GaSm4SbS9 in Aea2 by r²SCANh (remark: 4f levels left out) -> calculated minimum direct band gap 3.18 eV; vs experiment: band gap = 2.23 eV (orthorhombic)
Ba3GeS5 in Pnma, on the r2SCAN+rVV10 structure by G0W0@r²SCAN, plus r²SCAN's shift by spin-orbit coupling -> calculated minimum direct band gap 3.90 eV; vs experiment: band gap = 3.0 eV (orthorhombic, single crystal)
hexagonal LiIO3 by r²SCANh -> calculated minimum direct band gap 5.27 eV
Cs3Sb2Br9 in P-3m1 by B3LYP -> calculated minimum direct band gap 3.19 eV; vs experiment: optical gap = 2.3 eV (powder)
Tl6SeI4 in P4/mnc by optB88-vdW -> calculated minimum direct band gap 1.49 eV; vs experiment: band gap = 1.86 eV (tetragonal, direct)
LiSrBO3 in P21/c by DFT-HSE06 -> calculated minimum direct band gap 6.41 eV
alpha-MoNa2O4 by HSEsol -> calculated minimum direct band gap 6.21 eV; vs experiment: optical gap = 4.57 eV (absorption edge from [F(R)hv]^2 plot, UV-Vis diffuse reflectance)
2MC-Sb5O7I, on the r2SCAN+rVV10 structure by r²SCAN0 -> calculated minimum direct band gap 4.50 eV; vs experiment: optical gap = 3.3 eV (2MC, single crystal, 298 K, optical absorption edge)
beta-K2SO4 by r²SCANh -> calculated minimum direct band gap 7.22 eV
MoCdTeO6 in P-421m, on the r2SCAN+rVV10 structure by HSE06 with spin-orbit coupling -> calculated minimum direct band gap 4.37 eV; vs experiment: band gap = 3.59 eV (tetragonal)
Mo4Y2O15 in P21/c, on the r2SCAN structure by G0W0@r²SCAN -> calculated minimum direct band gap 5.78 eV
crocoite (CrPbO4) by revPBE (remark: it relaxed far from the starting structure) -> calculated minimum direct band gap 2.14 eV; vs experiment: optical gap = 2.3 eV (at room temperature, by optical absorption, on a natural crystal)
CuBaSeF in P4/nmm, on the r2SCAN structure by r²SCAN0 -> calculated minimum direct band gap 3.48 eV; vs experiment: band gap = 3.0 eV (optical measurement)
Sn2Ga2S5 in Pna21 by BEEF-vdW -> calculated minimum direct band gap 2.00 eV
BiPS4 in Ibca by HSEsol -> calculated minimum direct band gap 2.24 eV
BiTl2P2S7 in C2/c, on the r2SCAN+rVV10 structure by PBE0 -> calculated minimum direct band gap 3.56 eV